Simulation summary

With r²SCAN+rVV10, we obtain for Br8 Ca3 Li2 (space group Cmce, no. 64) a hole mass along the b-axis of 0.86 m_e, a mh* along c of 4.0 m_e and a hole effective mass along a of 30 m_e. Calculations on MgTiN2 (space group Pnma) with DFT (r2SCAN) yield a hole mass along the b-axis of 0.22 m_e, a mh* along c of 0.68 m_e and a hole effective mass along a of 0.84 m_e. With r²SCAN+U, we obtain for Fe1 Ge2 O6 Zn1 (space group C2/c, no. 15) a mh* along c of 4.8 m_e. With r²SCAN+rVV10, we obtain for Ga2 Se1 Te2 (space group Cc, no. 9) an effective mass of holes at 3° to the c-axis of 0.37 m_e, a hole effective mass mh* at 3° from the (100) normal of 1.3 m_e and a hole mass along the b-axis of 2.6 m_e. Calculations on F8 K2 Mn3 (space group C2/m, no. 12) with r²SCAN+U yield a mh* along c of 3.3 m_e and a hole mass along the b-axis of 12 m_e. Calculations on K3 O6 Pm1 Sm2 (space group C2/m, no. 12) with DFT (r2SCAN) yield a hole mass along the b-axis of 1.9 m_e, a hole effective mass along a of 1.9 m_e and a mh* (⊥ ab plane) of 7.2 m_e. With DFT (r2SCAN), we obtain for O9 W2 Y2 (space group P21/c, no. 14) an effective mass of holes at 20° to the c-axis of 1.7 m_e, a hole effective mass mh* at 20° from the (100) normal of 6.9 m_e and a hole mass along the b-axis of 27 m_e. With r²SCAN+rVV10, we obtain for WSe2 (tungsten(IV) selenide) (space group P-6m2, no. 187) a mh* (ab plane) of 1.1 m_e and a mh* along c of 0.87 m_e. As measured, WSe2 (1H monolayer, P63/mmc) has a hole mass of 0.4 m_e (monolayer, doped, scanning SET compressibility). As measured, WSe2 (monolayer, P63/mmc) has a hole mass of 0.45 m_e (monolayer, temperature dependence of Shubnikov-de Haas oscillation amplitude). With r²SCAN+rVV10, we obtain for C15H20N2O3 (space group Cc, no. 9) a hole mass along the b-axis of 13 m_e and a m* of holes at 5° from the a-axis of 42 m_e. Calculations on AuI (aurous iodide) (space group Cmme, no. 67) with r²SCAN+rVV10 yield a hole effective mass along a of 0.24 m_e, a mh* along c of 0.68 m_e and a hole mass along the b-axis of 0.69 m_e. Calculations on O9 P3 Pm1 (space group Cc, no. 9) with DFT (r2SCAN) yield an effective mass of holes at 2° to the c-axis of 4.7 m_e, a hole effective mass mh* at 2° from the (100) normal of 12 m_e and a hole mass along the b-axis of 23 m_e. Calculations on Br2 Cd1 O2 Pb2 (space group C2/m, no. 12) with r²SCAN+rVV10 yield a hole effective mass mh* at 7° from the (100) normal of 1.1 m_e, a hole mass along the b-axis of 1.2 m_e and an effective mass of holes at 7° to the c-axis of 1.4 m_e. With DFT (r2SCAN), we obtain for O5 Sb1 Ta1 (space group C2/c, no. 15) an effective hole mass mh along the reciprocal axis a* of 1.5 m_e, a hole mass along the b-axis of 1.6 m_e and a mh* along c of 3.9 m_e. With DFT (r2SCAN), we obtain for Cu3MoO5(SO4) (space group Pnma) a hole mass along the b-axis of 1.1 m_e and a mh* along c of 42 m_e. Calculations on C8H18N3S3V (space group P21) with r²SCAN+rVV10 yield a hole effective mass along a of 1.9 m_e, a hole mass along the b-axis of 17 m_e and a mh* along c of 29 m_e. With r²SCAN+rVV10, we obtain for As1 F12 Li1 Xe3 (space group P21, no. 4) a hole mass along the b-axis of 36 m_e and a hole effective mass mh* at 20° from the (100) normal of 37 m_e. Calculations on Cu4 P8 Si1 (space group I41/a, no. 88) with DFT (r2SCAN) yield a mh* (ab plane) of 0.87 m_e and a mh* along c of 1.0 m_e. With r²SCAN+U, we obtain for Co1 Fe2 O12 P3 (space group R-3c, no. 167) a mh* (ab plane) of 3.4 m_e and a mh* along c of 7.4 m_e. Calculations on B1 Ba1 F3 O1 (space group P21/c, no. 14) with DFT (r2SCAN) yield a hole effective mass mh* at 28° from the (100) normal of 3.9 m_e and an effective mass of holes at 28° to the c-axis of 7.6 m_e. Calculations on Ca1 Cl6 Pt1 (space group C2/c, no. 15) with r²SCAN+rVV10 yield a hole effective mass mh* at 21° from the (100) normal of 3.4 m_e, a hole mass along the b-axis of 7.5 m_e and an effective mass of holes at 21° to the c-axis of 9.5 m_e. Calculations on Bi6 Nb3 O18 Sc1 (space group P1, no. 1) with DFT (r2SCAN) yield a m* of holes at 4° from the a-axis of 2.6 m_e and a hole mass 4° off the (010) normal of 6.5 m_e. With DFT (r2SCAN), we obtain for Cd3 Li2 O12 Se4 (space group P-1, no. 2) a hole mass 17° off the (010) normal of 2.2 m_e, a m* of holes at 7° from the a-axis of 3.4 m_e and a mh* (⊥ ab plane) of 46 m_e. With DFT (r2SCAN), we obtain for Fr1 H2 N1 (space group P21/m, no. 11) an effective mass of holes at 18° to the c-axis of 1.4 m_e, a hole effective mass mh* at 18° from the (100) normal of 1.7 m_e and a hole mass along the b-axis of 2.8 m_e. With r²SCAN+rVV10, we obtain for FrLiTe (space group P4/nmm) a mh* (ab plane) of 0.84 m_e and a mh* along c of 3.7 m_e. With r²SCAN+rVV10, we obtain for La1 Rb2 Se4 Y1 (space group P2/m, no. 10) a m* of holes at 3° from the a-axis of 0.61 m_e, a hole mass along the b-axis of 0.75 m_e and a m* of holes at 3° from the normal to (001) of 3.4 m_e. With r²SCAN+rVV10, we obtain for C7H5FO2 (fluorobenzoic acid) (space group P21/c, no. 14) a m* of holes at 2° from the a-axis of 1.1 m_e, a m* of holes at 2° from the normal to (001) of 12 m_e and a hole mass along the b-axis of 28 m_e. With r²SCAN+rVV10, we obtain for BaB2S4 (space group R-3c) a mh* (ab plane) of 1.1 m_e. With DFT (r2SCAN), we obtain for Mg2Am3Sb3O14 (space group R-3m) a mh* (ab plane) of 2.7 m_e and a mh* along c of 13 m_e. Calculations on Br2 Cr2 S1 Se1 (space group Pmm2, no. 25) with r²SCAN+rVV10 yield a hole mass along the b-axis of 0.24 m_e, a hole effective mass along a of 2.8 m_e and a mh* along c of 8.4 m_e. Calculations on Li3 Mn1 Ni3 O8 (space group P-1, no. 2) with r²SCAN+U yield a hole eff. mass (5° from [10−1]) of 1.4 m_e and a hole mass 19° off the (010) normal of 15 m_e. With DFT (r2SCAN), we obtain for O13 Sb6 (space group Imm2, no. 44) a hole effective mass along a of 1.4 m_e, a hole mass along the b-axis of 1.8 m_e and a mh* along c of 10 m_e. Calculations on As2 Ba1 Cr1 O8 (space group C2/m, no. 12) with r²SCAN+U yield a hole effective mass mh* at 11° from the (100) normal of 4.9 m_e, a hole mass along the b-axis of 7.3 m_e and an effective mass of holes at 11° to the c-axis of 18 m_e.